First-principles data

MnI4 (#2) by DFT (LDA) (remark: doubtful: the moment doesn't fit the electron count, so bands are partly filled on this k-mesh) → maximum atom-resolved spin moment 3.142 μB
Fe3Ir, thin (100)-oriented layer, about 8 Å thick ({0001} on the underlying hexagonal axes), with Ru for the outermost Fe by TASK → N(E) within ~0.2 eV of EF 1.087 states/eV per atom, spin polarization P close to the Fermi level 8.70 %, maximum atom-resolved spin moment 2.789 μB
Hg2Zn3S5 (100) surface (#44), 7.8 Å film by DFT-HSE06 → E_vac − E_CBM 4.00 eV
ZrIrAs (#157), germanium substitutional on arsenic (Ge_As) (next to 3 Ir and 6 Zr), 1 in 9 by DFT (LDA) (remark: doubtful: it includes the strain energy of another functional's geometry) → substitutional energy -0.10 eV
NiAu5Cu6 (#65) by DFT-PBEsol → N(E) within ~0.4 eV of EF 0.335 states/eV per atom
Ca5Sb3 (P63/mcm), Pb substituting for Sb, 1 in 12 by DFT-PBEsol → N(E) within ~0.4 eV of EF 0.325 states/eV per atom
GeSi5 (#187), gallium substitutional on silicon (Ga_Si) (site 2 of 5), 1 in 40 by DFT-r2SCAN → lattice constant a 3.855 Å, lattice constant c 19.19 Å, average nearest-neighbor distance at the 4-coordinate dopant site 2.409 Å, relative change in mean atomic volume 0.211 %
Mg5Ta3N8 (R-3m), neutral O interstitial, 32-atom cell by r²SCAN+rVV10 → N(E) within ~0.4 eV of EF 0.148 states/eV per atom
Ba2CdPoO6 (Fm-3m), P substituting for Po, 1 in 4 by DFT-r2SCAN → total magnetization of the cell 1.074 μB, maximum atom-resolved spin moment 0.167 μB
GaAl3N4 (I-42m), neutral H interstitial, 40-atom cell by DFT (LDA) → theoretical largest gap near EF 3.271 eV, theoretical E_gap (HOMO-LUMO) 0.000 eV [experiment: Al0.75Ga0.25N (alloy, wurtzite, P63mc): band gap 5.25 eV (film, 300 K, deep-UV photoluminescence)]
LiZnPO4 (#82) by optB88-vdW (remark: doubtful: it includes the strain energy of another functional's geometry) → ΔEf -2.22 eV per atom
Fe2CoAl (#216), germanium substitutional on aluminum (Ge_Al), 1 in 8 by DFT-PBEsol → lattice constant a 5.624 Å, average nearest-neighbor distance at the 8-coordinate dopant site 2.421 Å, relative change in mean atomic volume -0.130 %
LaSc2Ga4 (010) surface (#71), 8.3 Å film by DFT-r2SCAN → mean NN distance 2.655 Å, film thickness t from the outermost nuclear positions 6.239 Å, smallest interatomic separation 2.446 Å
Pt2SnBi (P-6m2), (11-20) surface, 10.6 Å film by HSE12s (remark: doubtful: it includes the strain energy of another functional's geometry) → surface energy 0.86 J/m²
Y4N3 (R-3m) by DFT-PBEsol → ΔEf -1.60 eV per atom
Sn3SiO8 (#10) by DFT-r2SCAN → average nearest-neighbor distance around Sn (CN = 6) 2.047 Å